{"compound": "alpha-SnS", "space_group": "Pnma", "system": "(100) surface", "method": "r²SCAN", "ionization potential [eV]": 4.98, "measured": "ionisation energy 4.71 eV (single crystal, (100) face, XPS valence band edge and secondary electron cutoff)"}
{"compound": "r-BS(0001) surface", "space_group": "R-3m", "method": "r²SCAN+rVV10", "ionization potential [eV]": 5.67}
{"compound": "chalcopyrite BeGeP₂(110) surface", "method": "r²SCAN", "ionization potential [eV]": 5.64}
{"compound": "AlGe₂Se(0001) surface", "space_group": "P-3m1", "method": "r²SCAN+rVV10", "ionization potential [eV]": 4.39}
{"compound": "HgBe₃I₆(11-20) surface", "space_group": "R-3", "method": "r²SCAN+rVV10", "ionization potential [eV]": 5.80}
{"compound": "Tl₂Sr₄O₇(130) surface", "space_group": "Cmcm", "method": "r²SCAN", "ionization potential [eV]": 4.21}
{"compound": "RbCa₂Cl₅(001) surface", "space_group": "C2/m", "method": "r²SCAN+rVV10", "ionization potential [eV]": 6.87}
{"compound": "Lu₆Mg₃O₂N₂Se₆F₂(111) surface", "space_group": "P-1", "method": "r²SCAN+rVV10", "ionization potential [eV]": 5.31}
{"compound": "tetragonal GeS₂(110) surface", "space_group": "I-42d", "method": "r²SCAN+rVV10", "ionization potential [eV]": 6.19}
{"compound": "Y₂ZnSe₄(101) surface", "space_group": "Pnma", "method": "r²SCAN+rVV10", "ionization potential [eV]": 5.61}
{"compound": "HgCd₃Te₄(102) surface", "space_group": "I-42m", "method": "r²SCAN+rVV10", "ionization potential [eV]": 5.39}
{"compound": "SrCaF₄(101) surface", "space_group": "P4/mmm", "method": "r²SCAN", "ionization potential [eV]": 8.16}
{"compound": "AgMgGaSe3", "space_group": "Cm", "system": "(010) surface", "method": "r²SCAN+rVV10", "ionization potential [eV]": 5.86}
{"compound": "LiMg₂InTe₄(102) surface", "space_group": "I-42m", "method": "r²SCAN+rVV10", "ionization potential [eV]": 5.67}
{"compound": "La₃Ta₃N₈(001) surface", "space_group": "P2₁/c", "method": "r²SCAN", "ionization potential [eV]": 5.00}
{"compound": "UO₂(SO₄)", "space_group": "P2₁/c", "system": "(101) slab", "method": "r²SCAN+rVV10", "ionization potential [eV]": 8.48}
{"compound": "Be₄TeSe₃(11-20) surface", "space_group": "P3m1", "method": "r²SCAN+rVV10", "ionization potential [eV]": 5.35}
{"compound": "GdFeO3-type BiRhO₃(011) surface", "method": "r²SCAN", "ionization potential [eV]": 4.41}
{"compound": "ZrPtGe(110) surface", "space_group": "F-43m", "method": "r²SCAN", "ionization potential [eV]": 4.03}
{"compound": "K₂PbO₂(01-1) surface", "space_group": "P-1", "method": "r²SCAN", "ionization potential [eV]": 3.59}
{"compound": "Ga₄SnO₈(20-1) surface", "space_group": "C2/m", "method": "r²SCAN", "ionization potential [eV]": 8.06}
{"compound": "YInS2", "space_group": "C2", "system": "(001) surface", "method": "r²SCAN+rVV10", "ionization potential [eV]": 5.60}
{"compound": "La₁₆TbIr₁₅O₄₈(01-1) surface", "space_group": "P-1", "method": "r²SCAN", "remark": "4f levels left out", "ionization potential [eV]": 3.20}
{"compound": "Sr₃MgZrO₆(11-20) surface", "space_group": "R-3c", "method": "r²SCAN", "ionization potential [eV]": 3.71}